First-principles data

AgGaSTe (space group I2$_{1}$2$_{1}$2$_{1}$, No. 24) | PET-OMAD-S (machine-learned potential) (remark: without LO-TO splitting) | ω$_{max}$(Γ) 310 cm⁻¹
SnSi4C (space group Imm2) | r2SCAN meta-GGA (remark: without LO-TO splitting) | ω$_{max}$(Γ) 557 cm⁻¹
2H-NbS2 (space group P63/mmc), +4.5% shear strain between [1-100] and [0001] | r2SCAN+D3(BJ) (remark: without LO-TO splitting) | ω$_{max}$(Γ) 409 cm⁻¹; vs experimental value: unstrained NbS2 (3-layer polytype, R3m): highest zone-centre phonon = 450 cm⁻¹ (Raman spectroscopy)
InGaSe$_{2}$I$_{2}$ (space group Cm, No. 8), under biaxial strain of +1.5% in the (010) plane, other dimensions fixed | PET-OMat-S+D3(BJ) (machine-learned potential) (remark: without LO-TO splitting) | ω$_{max}$(Γ) 251 cm⁻¹
SnPAsO6 (space group P312), on the lattice of SnVAsO6 | MACE-MPA-0 (machine-learned potential) (remark: without LO-TO splitting) | ω$_{max}$(Γ) 713 cm⁻¹
MgPb$_{2}$Se$_{3}$ (space group P-3m1, No. 164) | DFT (PBEsol) (remark: without LO-TO splitting) | ω$_{max}$(Γ) 226 cm⁻¹
thallium tin triiodide (space group R-3) | HSE06 hybrid DFT (remark: without LO-TO splitting) | ω$_{max}$(Γ) 125 cm⁻¹
Sr$_{2}$CrWO$_{6}$ double perovskite (space group I4/m, No. 87) | r2SCAN meta-GGA (remark: without LO-TO splitting) | ω$_{max}$(Γ) 829 cm⁻¹
Y$_{6}$AlGaN$_{2}$ (space group Fm-3m, No. 225) | HISS (remark: without LO-TO splitting) | ω$_{max}$(Γ) 450 cm⁻¹
KVI3 (space group P6_3/mmc) | DFT (PBEsol) (remark: not the ground state; without LO-TO splitting) | ω$_{max}$(Γ) 246 cm⁻¹
Mg4SSe2Te (space group C2/m) | DFT (PBEsol) (remark: without LO-TO splitting) | ω$_{max}$(Γ) 326 cm⁻¹
Cd$_{3}$Zn$_{2}$Se$_{2}$Te$_{3}$ (space group Imm2, No. 44) | r2SCAN meta-GGA (remark: without LO-TO splitting) | ω$_{max}$(Γ) 196 cm⁻¹